First-principles data

According to HSE06+D3(BJ), Bi2Sb2S3 (R-3m) has a lowest zone-center optical phonon frequency (negative if imaginary) of 35.10 cm-1.

According to HISS+SOC, RhIr2 (Immm) has a theoretical band gap of 0.00 eV.

As measured, Ag2Ba (Imma) has a volume of 28.16 Å³/atom (diffraction). At the HSEsol level, Ag2Ba (P6/mmm) shows a volume per atom of 29.1 Å3/atom.

According to PBEsol, MoAs2 (C2/m) (started as C2/m) (remark: without LO-TO splitting) has a maximum zone-center phonon frequency (no LO-TO splitting) of 309 cm-1.

According to r²SCAN+D3(BJ), ordered BaSe0.5S2.5 (C2) (remark: doubtful) has a one-third of the trace of the high-frequency dielectric tensor of 4.781 and an isotropically averaged refractive index n(λ → ∞) of 2.187.

When unstrained TiSi2 (Fddd) is measured, the volume is 14.14 Å³/atom (diffraction). According to HSE06, C54 TiSi2 (Fddd) (-1.2% biaxial strain in the (001) plane) has a volume per atom of 13.6 Å3/atom.

At the HSE03 level, Cu2SiO4 (I-42d) (+1.6% isotropic strain within the (001) plane) shows a net spin moment of 0.29 μB/atom.

According to rVV10, BiTl4Sb3 (I4/mmm) has a theoretical density of 9.169 g/cc, an average distance from each atom to its closest neighbor of 3.359 Å, an a of 6.717 Å, a unit cell dimension c of 11.17 Å and an average of the 12 shortest interatomic distances from the Tl site of 3.564 Å.